Within MACE-MPA-0 (machine-learned potential), wurtzite MgO in P63mc is found to have an atomic volume of 12.1 Å³/atom. Measurements on MgO (Fm-3m) find a volume of 9.44 Å³/atom (diffraction). The Au_Cd defect (site 2 of 2) in ordered Mg₀.₂Cd₀.₈O in C2/m (substituted fraction x = 1/12) was studied in PBE (remark: doubtful: it includes the strain energy of another functional's geometry), where its substitutional energy equals 3.29 eV. the AlBN₂ (112̄0) surface in R3m (7.1 Å thick film) was studied in HSE06@PBE, where its ionization potential equals 5.75 eV. Within LDA, the C_N defect (next to 3 Al and 3 Y) in AlSc₂Y₂N₅ in R3m (6.67% C doping) is found to have a maximum atom-resolved spin moment of 0.470 Bohr magnetons. Sc₂YN₃ in Immm was studied in PBE (remark: doubtful: the gap is so narrow that the bands may be crossed or inverted), where its theoretical minimum direct energy gap equals 0.583 eV. the ferroelectric NaNO₂ (010) surface (13.5 Å thick film) was studied in MS2, where its ionization potential equals 6.59 eV. Within PBEsol, HfZnO₃ in R3c is found to have a bulk modulus B of 189 GPa. Within PBE, the (10-10) surface of Li2HfF6 in P-31m (4.3 Å film) (remark: doubtful: it includes the strain energy of another functional's geometry) is found to have a surface energy of 0.32 J m-2. Within rSCAN, the Ag_Zn defect in zinc blende ZnS (25% Ag doping) (remark: doubtful) is found to have a net spin magnetization integrated over the cell of 0.309 Bohr magnetons and a maximum atom-resolved spin moment of 0.071 Bohr magnetons. ordered In₀.₅Ga₀.₅Se in R3m was studied in PBE+D3(BJ), where its lowest zone-center optical phonon frequency (negative if imaginary) equals 45.62 cm^-1. the Fe (111) surface in Fm3̄m (11.8 Å thick film) was studied in PBEsol (remark: doubtful), where its DOS within ~0.2 eV of EF equals 1.928 states/eV per atom. Within rSCAN, the N_C⁰ defect in Ti₂CN in R3̄m (28-atom cell, chemical potentials of the pure elements) (remark: doubtful: it includes the strain energy of another functional's geometry) is found to have a formation energy of -1.85 eV. Within PBE, the α-ScHO₂ (010) surface in Pnma (4.9 Å thick film) is found to have a slab thickness between the outermost nuclei of 3.483 Å and a minimum atomic pair distance r_min of 0.990 Å. the Ga₂CS (112̄0) surface in R3m (8.8 Å thick film) was studied in PBE+D3(BJ), where its E_vac − E_CBM equals 4.36 eV. The (100) surface of LaRh2B2C in I4/mmm (5.8 Å film) was studied in r²SCAN, where its theoretical band gap equals 0.00 eV. Within PBE+D3(BJ), the Br_S defect (next to 3 V) in VMoS₄ in P6̄m2 (substituted fraction x = 1/16) is found to have a unit-cell parameter a of 3.146 Å, a cell parameter along the c axis of 11.97 Å, an average distance from the dopant site to its 3 nearest neighbors of 2.539 Å and a change in average atomic volume of 1.428 %.